DFT results

CdI2-type magnesium iodide was studied in PBE+D3(BJ), where its K0 equals 18 GPa.
CuRh2N2Cl2 (R3m) ((11-20) plane strained biaxially by +0.75%) was studied in DFT-PBEsol, where its density of states N(E) averaged over approximately EF ± 0.4 eV equals 0.442 states/eV per atom, its E_strain equals 0.927 meV atom⁻¹ and its average in-plane stress (tensile positive) equals 1.479 GPa.
hcp Hf (P63/mmc) was studied in DFT (LDA) (remark: doubtful), where its volume equals 20.9 Å³ per atom. Experimentally, Hf (P63/mmc) has a volume of 22.35 Å³/atom (diffraction).
GaInO3 (R3c) ((0001) plane strained biaxially by -1.5%) was studied in CHGNet 0.3.0+D3(BJ) (machine-learned potential), where its volume equals 11.1 Å³ per atom. When unstrained GaInO3 (P63/mmc) is measured, the volume is 11.42 Å³/atom (diffraction).
A free-standing 2D crystal of TiZrBi2Br2 was studied in DFT-PBE, where its workfunction equals 4.31 eV.
Within MACE-MPA-0 (machine-learned potential), YC6 (P63/mmc) is found to have an arithmetic mean of the Voigt and Reuss shear moduli of 108.6 GPa, a modulus of elasticity (Hill average) of 273.4 GPa, an elastic tensor component C11 of 648.5 GPa, an elastic tensor component C12 of 98.16 GPa, an elastic tensor component C13 of 108.1 GPa and an elastic tensor component C33 of 153.2 GPa.
MgZnSc4O8 (F-43m) was studied in PBE+U, where its directional harmonic mean hole mass ⟨1/mh*⟩⁻¹ equals 1.088 m₀.
Within DFT (LDA), Hf3SiO8 (Pmm2) is found to have a volume of 10.3 Å³ per atom.